NaCuO2 (C2/m), temperature: 300
functional: Boltzmann equation in the hybrid HSE06
average κ$_{L}$ at room temperature (HSE06, BTE): 16.67 W m⁻¹ K⁻¹
lowest principal lattice thermal conductivity (LTC) at room temperature from an HSE06 phonon BTE calculation: 4.15 W m⁻¹ K⁻¹
ratio of largest to smallest principal lattice thermal conductivity at room temperature from the phonon Boltzmann equation at the HSE06 level: 9.22
mean ratio of phonon linewidth to phonon frequency at room temperature from the Boltzmann equation with HSE06 force constants: 2.16 %
off-diagonal fraction κ$_{OD}$/κ$_{L}$ at room temperature from phonon Boltzmann transport at the HSE06 level: 1.62 %

Fe3O2(O2)3 (R-3m)
functional: r²SCAN
metric chroma (C*): 5
perceptual lightness L*: 61
color coordinate a*: 3
CIELAB b*: 4
plasma energy (minimum over polarisation directions): 1.30 eV
ratio of the second-largest to the largest principal plasma energy: 0.97

CoCr(BO$_{3}$)$_{2}$ (P2/c)
functional: r2SCAN+U
G-modulus: 130 GPa
modulus of elasticity: 323 GPa

NaTaO3 (R3c), (01-18) surface
functional: r²SCAN
surface formation energy: 1.42 J/m²

Cs$_{2}$BaW$_{2}$O$_{8}$ (C2/c), (311) facet
functional: r²SCAN
surface formation energy: 0.27 J/m²

zinc-blende SiC
functional: an optimally tuned hybrid (PBE-based)
calculated difference between the minimum direct gap and the fundamental gap with the optimally tuned hybrid functional: 3.48 eV
tuned short-range Fock exchange fraction α: 24.1 %
WF spread Ω for the orbital used to tune the hybrid: 2.16 Å²

LiRu$_{7}$N (Imm2)
functional: r²SCAN
calculated VBM–CBM gap: 0.00 eV

monoclinic YNiO$_{3}$ perovskite
functional: r2SCAN+U
crystal density: 6.13 g/cc
energy above the lowest-energy combination of other phases: -18 meV/atom

Ta$_{3}$W$_{2}$B (Cmcm), (101) facet
functional: r²SCAN
work function φ: 4.77 eV

Mg2Pt3O8 (R-3m)
functional: r²SCAN
r2SCAN-BTE κ$_{l}$ ∥ a at room temperature: 25.97 W m⁻¹ K⁻¹
component of the lattice thermal conductivity tensor along b at room temperature (DFT-r2SCAN, BTE): 25.97 W m⁻¹ K⁻¹
κ$_{L}$,c(300 K) from DFT (r2SCAN) + phonon BTE: 11.73 W m⁻¹ K⁻¹
thermal-conductivity-weighted median phonon mean free path at room temperature from r2SCAN BTE calculations: 78.3 nm
isotopically pure average lattice thermal conductivity at room temperature (r2SCAN, BTE): 21.38 W m⁻¹ K⁻¹
proportion of heat-carrying phonon scattering due to four-phonon interactions in an r2SCAN BTE calculation at room temperature: 7.3 %

CsCu$_{2}$Se$_{2}$ (I4/mmm)
functional: r²SCAN
G-modulus: 19 GPa
modulus of elasticity: 49 GPa

Dy$_{2}$O$_{2}$S (P$\bar{3}$m1), temperature: 300
functional: HSE06
lattice thermal conductivity (LTC) along the highest-LTC direction, HSE06-BTE, 300 K: 16.32 W m⁻¹ K⁻¹
directionally averaged lattice thermal conductivity κ$_{L}$ of the isotopically pure crystal at room temperature from the HSE06 phonon BTE: 14.61 W m⁻¹ K⁻¹
HSE06-BTE ratio of four-phonon to total scattering for heat-conducting modes at room temperature: 4.0 %
phonon mean free path at 50% cumulative lattice thermal conductivity at room temperature (BTE, HSE06): 55.7 nm
κ$_{L}$ along a at room temperature (HSE06, BTE): 16.32 W m⁻¹ K⁻¹
lattice thermal conductivity along the b axis at room temperature from the Boltzmann transport equation with HSE06: 16.32 W m⁻¹ K⁻¹

ordered Cd$_{0.5}$Zn$_{0.5}$O (P3m1)
functional: HSE06
mean atomic volume: 14.0 Å3/atom

HfSnO$_{4}$ (Pmmm)
functional: Boltzmann equation in the hybrid HSE06
off-diagonal fraction κ$_{OD}$/κ$_{L}$ at room temperature from phonon Boltzmann transport at the HSE06 level: 1.29 %
ratio of largest to smallest principal lattice thermal conductivity at room temperature from the phonon Boltzmann equation at the HSE06 level: 1.85
HSE06 lattice thermal conductivity along the least conductive direction at room temperature: 21.2 W m⁻¹ K⁻¹
mean ratio of phonon linewidth to phonon frequency at room temperature from the Boltzmann equation with HSE06 force constants: 1.06 %
average κ$_{L}$ at room temperature (HSE06, BTE): 28.18 W m⁻¹ K⁻¹

ordered Sn$_{0.75}$Ge$_{0.25}$Te (R3m), temperature: 300
functional: Boltzmann equation in PET-MAD, on a structure that the potential relaxed and DFT didn't
Tr(κ$_{L}$)/3 at room temperature (BTE, ML interatomic potential): 1.59 W m⁻¹ K⁻¹
lattice thermal conductivity along the most conductive direction at room temperature from the Boltzmann transport equation with a machine-learned potential: 1.64 W m⁻¹ K⁻¹
Boltzmann-transport lattice thermal conductivity κ$_{l}$ along the poorest-conducting direction at room temperature from a machine-learned force field: 1.56 W m⁻¹ K⁻¹
ratio of κ$_{L}$ along the most conductive direction to that along the least conductive at room temperature (Boltzmann transport, ML interatomic potential): 1.05
isotopically pure mean κ$_{L}$ at room temperature (MLIP, BTE): 1.60 W m⁻¹ K⁻¹
average fractional linewidth Γ/ω at room temperature from the phonon BTE with an ML potential: 4.02 %

La$_{2}$AsCl$_{2}$ (R$\bar{3}$m)
functional: LDA
G-modulus: 16 GPa
modulus of elasticity: 41 GPa

Mg$_{2}$Re$_{4}$Si$_{5}$ (Ibam)
functional: r²SCAN
magnetic moment: 0.00 μB/atom

SrBrF3 (P-6m2)
functional: PBE0
E$_{form}$: -2.61 eV per atom

NiAl$_{2}$O$_{4}$ (Imma), temperature: 300
functional: r2SCAN+U+rVV10
four-phonon scattering fraction for heat-carrying modes at room temperature from the Boltzmann transport equation with r2SCAN+U: 2.4 %
Λ$_{50}$ (r2SCAN+U phonon BTE, 300 K): 139.8 nm

wurtzite MgO (P63mc)
functional: r2SCAN, for one domain at 0 K
absolute value of the piezoelectric charge constant d$_{33}$ along the c axis: 43.6 pC/N

Fe2OsBe2Si3 (P4/mmm)
functional: r²SCAN
E$_{form}$: -0.27 eV per atom

Pt$_{3}$Bi$_{2}$S$_{2}$ (I2$_{1}$3), (100) facet
functional: r²SCAN
surface formation energy: 0.65 J/m²

VSO$_{4}$ (Cmcm)
functional: HSE06
calculated E$_{g}$^dir: 4.44 eV

Be$_{2}$PoTe (I$\bar{4}$2d), (112) facet
functional: r²SCAN
surface formation energy: 0.54 J/m²

CuAlGe$_{2}$N$_{4}$ (Pc)
functional: r2SCAN+rVV10
G-modulus: 104 GPa
modulus of elasticity: 266 GPa

BaTi2O3F4 (C2/m)
functional: r2SCANh
remark: without LO-TO splitting
top zone-centre optical mode: 835 cm-1

Cs2BiSb (P212121)
functional: Boltzmann equation in the hybrid HSE06
off-diagonal fraction κ$_{OD}$/κ$_{L}$ at room temperature from phonon Boltzmann transport at the HSE06 level: 36.85 %
ratio of largest to smallest principal lattice thermal conductivity at room temperature from the phonon Boltzmann equation at the HSE06 level: 2.09
lowest principal lattice thermal conductivity (LTC) at room temperature from an HSE06 phonon BTE calculation: 0.13 W m⁻¹ K⁻¹
mean ratio of phonon linewidth to phonon frequency at room temperature from the Boltzmann equation with HSE06 force constants: 6.20 %
κ$_{l}$,avg (HSE06, T = 300 K): 0.18 W m⁻¹ K⁻¹

LiGa$_{2}$Al (P4/mmm), (100) facet
functional: r²SCAN
surface formation energy: 0.75 J/m²

ordered Hf$_{1.5}$Zr$_{0.5}$NbAl (Pmmm)
functional: r2SCAN, quasi-harmonic to first order
r2SCAN-calculated average linear thermal expansivity at room temperature: 5.4 ppm/K
mean linear CTE (300–1000 K, r2SCAN): 5.6 ppm/K
r2SCAN Grüneisen parameter γ at room temperature: 0.96
isochoric temperature derivative of pressure at room temperature from r2SCAN: 1.97 MPa/K

TlBiSe$_{2}$ (Fd$\bar{3}$m)
functional: r²SCAN
K$_{0}$: 43 GPa
observed: TlBiSe2 (R-3m): bulk modulus = 35.1 GPa (powder, equation of state under pressure)

Dy$_{3}$O$_{4}$F (R$\bar{3}$m), temperature: 300
functional: r²SCAN
κ$_{L}$,c(300 K) from DFT (r2SCAN) + phonon BTE: 2.77 W m⁻¹ K⁻¹

SbOF2 (P-1), (211) surface
functional: r2SCAN+rVV10
VBM depth below vacuum: 8.02 eV